* β-InSe (space group P63/mmc): HSE06 theoretical band gap 1.2 eV; vs experiment: band gap = 1.27 eV (300 K, optical absorption)